Relaxed structures from a DFT study of interstitial Ni in As2Se3 (C2/m)

They can include metastable forms and reference structures, such as a clean host or a free molecule. Learned potentials proposed many of the starting structures, and made any amorphous part.

A periodic cell (As20NiSe30, charge +1, net moment 1 μB), relaxed in DD-RSH-CAM with forces of up to 0.13 eV/Å left:
51
Lattice="-0.8078 0 9.4708 6.8407 -9.333 0.0162 6.8407 9.333 0.0162" pbc="T T T"
Se 5.01 5.629 0.225
Se 4.902 -5.552 0.323
Se 11.796 0.06 0.288
Se 4.945 1.849 0.298
Se 4.884 -1.876 0.353
As 9.499 -3.722 1.101
As 9.461 0.034 1.225
As 2.606 1.856 1.234
As 2.66 -1.848 1.327
As 9.449 3.748 1.386
Se 7.095 -3.715 2.742
Se 7.091 -7.426 2.775
Se 7.081 -0.056 2.766
Se 7.084 3.738 2.854
Se 10.254 -1.863 3.029
Se 3.47 3.697 2.993
Se 7.03 7.472 2.987
Se 3.447 -3.72 3.134
Se 3.417 0.035 3.114
Se 10.265 1.86 3.142
As 8.127 -5.569 4.03
As 8.084 -1.894 4.078
As 8.074 1.823 4.102
As 1.273 0.073 4.166
As 8.161 5.559 4.246
Ni 5.197 7.163 4.684
As 4.794 4.768 5.099
As 4.849 -5.466 5.435
As 4.826 -1.864 5.445
As 11.766 0.34 5.602
As 5.02 1.715 5.558
Se 9.647 -3.781 6.169
Se 2.557 -1.833 6.209
Se 2.712 1.851 6.241
Se 9.416 3.769 6.238
Se 9.486 0.074 6.274
Se 5.761 -3.67 6.819
Se 5.814 -7.188 6.904
Se 5.822 -0.155 6.923
Se 5.939 3.537 6.915
Se 5.917 7.87 6.897
As 10.325 -1.797 8.081
As 3.376 3.725 8.117
As 3.207 -3.742 8.194
As 3.279 0.027 8.188
As 10.088 1.932 8.229
Se 7.876 -5.59 9.014
Se 7.894 -1.852 9.062
Se 0.977 0.028 9.141
Se 7.787 1.897 9.155
Se 7.787 5.6 9.191

A periodic cell (As20NiSe30), relaxed in DD-RSH-CAM with forces of up to 0.16 eV/Å left:
51
Lattice="-0.8078 0 9.4708 6.8407 -9.333 0.0162 6.8407 9.333 0.0162" pbc="T T T"
Se 11.87 0.041 0.222
Se 5.101 5.667 0.204
Se 4.904 -5.566 0.336
Se 4.977 1.855 0.287
Se 4.914 -1.873 0.406
As 9.615 -3.656 1.144
As 9.498 0.055 1.138
As 2.659 1.842 1.199
As 9.46 3.664 1.324
As 2.673 -1.932 1.398
Se 7.115 -7.391 2.783
Se 7.151 -3.74 2.755
Se 7.108 -0.031 2.774
Se 7.037 3.739 2.849
Se 7.026 7.484 2.908
Se 3.406 -3.724 3.148
Se 10.294 -1.853 3.065
Se 3.425 0.002 3.167
Se 10.29 1.91 3.168
Se 3.538 3.686 3.289
As 8.061 -5.569 4.131
As 8.118 -1.87 4.093
As 1.251 0.054 4.138
As 8.096 1.843 4.111
As 8.067 5.59 4.174
Ni 5.102 7.26 4.636
As 4.552 5.08 5.089
As 11.729 0.084 5.321
As 4.836 1.69 5.429
As 4.825 -1.858 5.465
As 4.948 -5.515 5.557
Se 9.52 0.07 6.227
Se 9.399 -3.806 6.295
Se 2.555 -1.827 6.276
Se 2.603 1.832 6.324
Se 9.474 3.806 6.274
Se 5.785 3.581 6.656
Se 5.881 7.695 6.791
Se 5.788 -3.616 6.87
Se 5.783 -0.075 6.872
Se 5.822 -7.17 7.049
As 10.441 -1.828 8.017
As 10.275 1.905 8.098
As 3.363 3.7 8.111
As 3.247 -3.748 8.212
As 3.294 -0.03 8.202
Se 7.903 -5.584 9.089
Se 7.904 -1.875 9.142
Se 7.812 1.868 9.124
Se 0.983 0.076 9.175
Se 7.813 5.607 9.19

A periodic cell (As20NiSe30), relaxed in DD-RSH-CAM:
51
Lattice="-0.8078 0 9.4708 6.8407 -9.333 0.0162 6.8407 9.333 0.0162" pbc="T T T"
Se 11.841 0.077 0.235
Se 4.877 -5.544 0.32
Se 4.896 1.856 0.333
Se 5.021 5.662 0.276
Se 4.838 -1.856 0.406
As 9.524 -3.663 1.139
As 9.473 0.068 1.117
As 2.549 1.87 1.199
As 9.439 3.669 1.315
As 2.627 -1.894 1.377
Se 7.027 -7.391 2.784
Se 7.066 -3.693 2.751
Se 7.068 -0.033 2.751
Se 7.037 3.714 2.886
Se 10.249 -1.856 3.003
Se 3.418 3.744 2.996
Se 6.956 7.456 3.035
Se 3.405 -3.694 3.123
Se 3.33 0.049 3.111
Se 10.267 1.892 3.119
As 8.069 -5.541 4.032
As 8.093 -1.853 4.056
As 8.081 1.822 4.085
As 1.192 0.089 4.168
As 8.121 5.561 4.238
Ni 5.052 7.045 4.732
As 4.813 4.635 5.088
As 4.948 -5.495 5.514
As 4.831 -1.828 5.453
As 11.886 0.067 5.47
As 5.058 1.743 5.617
Se 9.707 -3.776 6.158
Se 2.546 -1.804 6.225
Se 9.618 0.051 6.22
Se 9.477 3.797 6.236
Se 2.745 1.872 6.275
Se 5.78 -3.603 6.817
Se 5.965 7.712 6.902
Se 5.824 -0.166 6.961
Se 5.969 3.532 7.001
Se 5.82 -7.099 7.068
As 10.386 -1.807 8.051
As 10.268 1.934 8.097
As 3.195 -3.724 8.187
As 3.239 0.023 8.191
As 3.378 3.738 8.176
Se 7.878 -5.532 9.015
Se 7.916 -1.827 9.023
Se 0.941 0.068 9.108
Se 7.8 1.886 9.114
Se 7.783 5.6 9.146
